First-principles data

HSE06 gives Mn₂STe (Pm, No. 6) (-0.75% [100] uniaxial strain) a magnetic moment of 0.00 μB/atom.
Experiment gives ZnO (P63mc) at ambient pressure a band gap of 3.2 eV (bulk). PBE gives body-centered tetragonal zinc oxide (under an applied pressure of 1.5 GPa) a calculated minimum direct energy gap of 0.923 eV.
PBE predicts that YScF₆ (P-3m1, No. 164) has an atomic volume of 13.7 A^3/atom.
PBEsol predicts that zinc-blende GeC (F-43m) (+1% biaxial strain in the (001) plane) has an atomic volume of 12.0 A^3/atom.
PBE predicts that Ca₂TiSnO₆ (I4/m, No. 87) has a calculated minimum direct energy gap of 2.924 eV.
Experiment gives La2O3 (Ia-3) a volume of 18.62 Å³/atom (diffraction). optB88-vdW predicts that A-type lanthanum oxide has an atomic volume of 16.6 A^3/atom.
optB88-vdW predicts that W₃MoSe₂Te₆ (Pm, No. 6) ((001) in-plane biaxial strain of -1%) has a near-Fermi-level density of states (DOS, window half-width ≈ 0.4 eV) of 0.277 states/eV per atom.
PBEsol predicts that HfZrSi4 (P2/c) has a ⟨d⟩ from the Zr site to its 10 NNs of 2.803 Å.
Experiment gives unstrained Ti4AlN3 (P63/mmc) a band gap of 0 eV (a metal, no gap). PBE predicts that Ti₄AlN₃ MAX phase (-2.4% [11-20] uniaxial strain) has a calculated bandgap energy of 0.00 eV.
PBEsol predicts that BaTaAsO₂ (P4/mmm, No. 123) has a single-crystal elastic constant C33 of 250.6 GPa, a single-crystal elastic constant C44 of 46.88 GPa, a Poisson's ratio (Voigt–Reuss–Hill average) of 0.266, a v_L (polycrystal) of 5.381 km s⁻¹, a transverse elastic wave velocity in the polycrystal of 3.037 km s⁻¹ and a Debye temperature from elastic constants of 386.2 K.
PET-OMat-S (machine-learned potential) predicts that Ti₂ZrNbSi₄ (Pm, No. 6) has an atomic volume of 15.8 A^3/atom.
PET-OMat-S (machine-learned potential) gives cubic SrNbO₃ a bulk modulus B_0 of 168 GPa.
When Ge (Fd-3m) is measured, the shear modulus is 54.8 GPa, the Young's modulus is 131.6 GPa (isotropic aggregate from single-crystal elastic data), the C11 is 129 GPa (diamond), the C12 is 48.3 GPa (single crystal, 300 K), the C44 is 67.1 GPa (diamond structure) and the Poisson's ratio is 0.28. CHGNet 0.3.0 (machine-learned potential) predicts that diamond-cubic Ge (Fd-3m) has an arithmetic mean of the Voigt and Reuss shear moduli of 2.15 GPa, an isotropic Young's modulus in the Voigt–Reuss–Hill (VRH) scheme of 6.38 GPa, a single-crystal elastic constant C11 of 64.41 GPa, a single-crystal elastic constant C12 of 55.78 GPa, a single-crystal elastic constant C44 of 1.30 GPa and a Poisson's ratio (Voigt–Reuss–Hill average) of 0.482.
r²SCAN gives Cd₃In₂SiO₈ (Cm, No. 8) a calculated minimum direct energy gap of 0.666 eV.
PET-OMat-S+D3(BJ) (machine-learned potential) gives Cs3La3Si2Br4 (Cc) a bulk modulus B_0 of 19 GPa.
PBEsol gives TiVSi₄ (F222, No. 22) (under an applied pressure of 1.5 GPa) a near-Fermi-level density of states (DOS, window half-width ≈ 0.2 eV) of 0.323 states/eV per atom.
PBE predicts that Ge₃Si₃N₈ (Cc, No. 9) (under an applied pressure of 20 GPa) has an average electron effective mass of 0.44 m₀.
PBEsol predicts that rutile vanadium dioxide (P4₂/mnm, No. 136) ((110) biaxial strain, ε_∥ = +2.25%, ε_⊥ = 0) has a near-Fermi-level density of states (DOS, window half-width ≈ 0.2 eV) of 0.547 states/eV per atom, a spin polarization near the Fermi level of 95.45 %, a maximum spin magnetic moment on a single atom of 1.072 Bohr magnetons, a strain energy per atom of 17.96 meV per atom and an average of the two in-plane principal stresses (tension taken as positive) of 13.02 GPa.
LDA predicts that In3GaO6 (R-3) (R-3 order with 12% unlike pairs) (remark: doubtful: it includes the strain energy of another functional's geometry) has a ΔE_f of -1.93 eV/atom.
GFN1-xTB (tight binding) predicts that WMoS₄ (C2/m, No. 12) (under an applied pressure of 6 GPa) has a m_h* (harmonic average over directions) of 0.665 m₀.
In the lab, unstrained SiC (3C, F-43m) shows a smallest direct gap of 6.0 eV (298 K). HSE06@PBE predicts that 2H-silicon carbide (-1.2% [1-100] uniaxial strain) has a calculated minimum direct energy gap of 5.073 eV.
PBE predicts that SrAg₂Ga (R-3m, No. 166) (lattice parameters set to SrCu₂Ga values) has a calculated bandgap energy of 0.00 eV.
PBEsol predicts that TbZn₂Ga (Fm-3m, No. 225) has a ΔE_f of -0.32 eV/atom.
PBEsol gives HfSiC₂ (Cm, No. 8) (lattice parameters set to TiSiC₂ values) (remark: doubtful) a near-Fermi-level density of states (DOS, window half-width ≈ 0.4 eV) of 0.064 states/eV per atom.